formula & space group & system & method & remark & result & experiment \\
\hline
Ag3NaS2 & Fd-3m & - & DFT-LDA & doubtful & direction-averaged optical dielectric constant 8.815; orientationally averaged refractive index in the long-wavelength limit 2.969 & - \\
α-quartz GeO2 & P3221 & - & GGA-PBEsol & - & density 4.246 g/cc; nearest-neighbor distance averaged over all atoms 1.754 angstrom; lattice constant a 4.990 angstrom; lattice parameter c 5.692 angstrom; average distance from the Ge site to its 4 nearest neighbors 1.756 angstrom & density = 4.2797 g/cm³ (quartz form, X-ray), a = 4.989, c = 5.653 Å (single crystal, 295 K, single-crystal X-ray diffraction) \\
GaInS2 & P63mc & - & r2SCAN+rVV10 & doubtful: it includes the strain energy of another functional's geometry & formation energy from the elements -0.74 eV/atom & - \\
Ga2MoMn & P21/m & - & revPBE & - & average DOS within approximately ±0.2 eV of the Fermi level 0.594 states/eV per atom; spin polarization ratio near the Fermi energy -9.78 %; highest spin magnetic moment among all atomic sites 2.666 Bohr magnetons & - \\
Ni7FeMn6 & P4/mmm & -4.5% biaxial strain in the (001) plane & GGA-PBE & - & lattice constant a 2.798 angstrom; lattice parameter c 21.99 angstrom; density 7.678 g/cc; nearest-neighbor distance averaged over all atoms 2.524 angstrom; d_min(Fe–first shell) 2.504 angstrom; distance from Fe to its farthest first-shell neighbor 2.504 angstrom & - \\
dhcp Pd & P63/mmc & - & LDA (VWN) & - & average DOS within approximately ±0.2 eV of the Fermi level 2.309 states/eV per atom & - \\
VTe2 & - & nanosheet & SevenNet-l3i5 (machine-learned potential) & - & average in-plane Young's modulus Y2D 23.72 N/m & - \\
YN & P63/mmc & - & r²SCAN & - & average volume per atom 17.1 Å^3/atom & YN (Fm-3m): volume = 14.65 Å³/atom (diffraction) \\